- ordered Sn0.5Si0.5O2 (F-43m): PBEsol shear modulus (Hill average) 22.69 GPa, Young's modulus (Hill average) 63.67 GPa, elastic constant C11 124.3 GPa, elastic constant C12 101.9 GPa, elastic constant C44 36.28 GPa
- ordered WS1.5Se0.5 (P-6m2), P-6m2 order with 15% unlike pairs: PET-OMat-S+D3(BJ) (machine-learned potential) volume 18.2 Å³ per atom
- 1T-Te2V, +1% uniaxial strain along [0001]: LDA magnetic moment 0.19 μB per atom
- MgF2 (P42/mnm), on the lattice of MnF2: r²SCANh computed smallest direct gap 7.853 eV
- Se (P3121), +1.5% biaxial strain in the (0001) plane: PBE+D3(BJ) (remark: without LO-TO splitting) highest zone-center phonon 206 cm⁻¹; vs observed: unstrained Se (trigonal, P3121): highest zone-centre phonon = 233 cm⁻¹ (vibrational spectroscopy)
- In3Ga4P7 (R3m): PBEsol electron effective mass 0.10 electron masses
- SnO2 (C2), +2% biaxial strain in the (001) plane, other dimensions held: PBE0@PBE computed band gap 4.66 eV; vs observed: unstrained SnO2 (P42/mnm): band gap = 3.6 eV (300 K, optical)
- O4SbTa (I-4m2): SevenNet-0 (machine-learned potential) volume 15.5 Å³ per atom; vs observed: O4SbTa (Pnna): volume = 13.37 Å³/atom (diffraction)
- rock-salt SSn (Fm-3m): PBE volume 24.9 Å³ per atom; vs observed: volume = 24.39 Å³/atom (diffraction)
- C6Hf3NbTi2 (C2/m), +1% biaxial strain in the (001) plane, other dimensions held: PBE mean distance to the nearest neighbour 2.254 Å, shortest distance from Ti to its first shell of neighbours 2.221 Å, longest distance from Ti to its first shell of neighbours 2.259 Å
- BaBeTe2 (R-3m): revPBE volume 31.5 Å³ per atom
- Pb4SSe3 (P4/mmm), -4.5% uniaxial strain along [001]: HSE06 computed smallest direct gap 0.304 eV